First-principles data

When AlPSSe3 in P1, triclinic is calculated with GGA-PBEsol, the volume is 24.6 Å³/atom.

We ran PET-MAD-S 1.6 (machine-learned potential) on ordered Mg0.5Cd0.25Zn0.25O in P3m1, trigonal (-1.2% biaxial strain in the (0001) plane) and found that its volume is 12.7 Å³/atom.

We ran PET-OMAD-S (machine-learned potential) on RbNbO3 in P4mm, tetragonal and found that its volume is 16.0 Å³/atom. When RbNbO3 (P-1) is measured, the volume is 17.24 Å³/atom (diffraction).

When KMgBiI6 in P312 (+1.5% biaxial strain in the (0001) plane) is calculated with PET-OMAD-S (machine-learned potential), the volume is 43.2 Å³/atom.

When VPt3 in P63/mmc, hexagonal is calculated with MACE-MPA-0 (machine-learned potential), the volume is 14.9 Å³/atom. In experiments on VPt3 (Pm-3m), the volume is 14.59 Å³/atom (diffraction).

We ran rev-vdW-DF2 on HfSTe in R-3m (at 2 GPa) and found that its volume is 24.8 Å³/atom.

We ran rev-vdW-DF2 on ordered Ga0.75Al0.25Te0.25Se0.75 in P3m1, trigonal (+1% biaxial strain in the (0001) plane) and found that its volume is 26.8 Å³/atom.

When BaAlBr6 in Fm-3m, cubic (at 6 GPa) is calculated with r²SCAN, the volume is 37.3 Å³/atom.

When W4IrPt3 in Fmm2, orthorhombic (-0.8% uniaxial strain along [010]) is calculated with PET-OMat-S (machine-learned potential), the volume is 15.4 Å³/atom.

When Nb2ZrTaW4Si4 in Amm2, orthorhombic is calculated with r²SCAN, the volume is 15.5 Å³/atom.

We ran PET-OMat-S (machine-learned potential) on BaSnCuSe3 in P21/m and found that its volume is 28.0 Å³/atom.

We ran EAM (force field) on FeCoPtNi in Pmmm (+0.5% biaxial strain in the (001) plane) and found that its volume is 11.8 Å³/atom.